compound, symmetry, case, theory, remark, result, experimental value
MnSe, Fm-3m, -, HSE06, not the ground state, largest spin moment on one atom 4.473 μB, -
PtMn₃, Pm3̄m, -, LDA, not the ground state; doubtful, mean Fermi velocity 3.183 10⁵ m/s, -
rock-salt LaP, Fm-3m, "+3% biaxial strain in the (001) plane, other dimensions held", r2SCAN, doubtful, density of states within about 0.2 eV of the Fermi level 0.048 states/eV per atom, -
WC-type tantalum carbide, P6̄m2, -, BLYP, -, volume 12.0 Å³/atom, TaC (Fm-3m): volume = 11.04 Å³/atom (diffraction)
TiAl, R-3m, -, PBE, -, lattice constant a 2.882 Å; lattice constant c 14.01 Å; density 3.700 g/cm³; mean distance to the nearest neighbour 2.867 Å, TiAl (P4/mmm): density = 3.9 g/cm³
Si2GeSn, Cm, -, PBEsol, -, density of states within about 0.4 eV of the Fermi level 0.123 states/eV per atom, -
ordered Ge₀.₅Si₂.₅N₄, Pm, -, PBE, -, volume 11.0 Å³/atom, -
In₂Ga₂PAs₃, R3m, -, PBEsol, -, volume 24.7 Å³/atom, -
L10-ordered PdFe, -, -, vdW-DF2, -, computed band gap 0.00 eV, -
Bi2FeAlO6, P4/mmm, at 6 GPa, PBE, -, computed band gap 0.00 eV, -
TaMoCo₆, P4/mmm, +4.5% isotropic strain within the (001) plane, MACE-MPA-0 (machine-learned potential), -, volume 12.4 Å³/atom, -
Ge₂BiSbTeSe₄, Cm, -1.2% isotropic strain within the (100) plane, PBE, -, "mean in-plane stress, positive in tension -0.945 GPa", -